Simulation summary

| Crystal | Space group | observed | Method | Computed band gap [eV] |
|---|---|---|---|---|
| monoclinic Ge2 Ni2 Pd1 Pt1 Si2 | #6 | - | LDA (VWN) | 0.00 |
| wurtzite BP | #186 | BP (F-43m): band gap = 2.0 eV (300 K) | HSE06@PBE | 1.76 |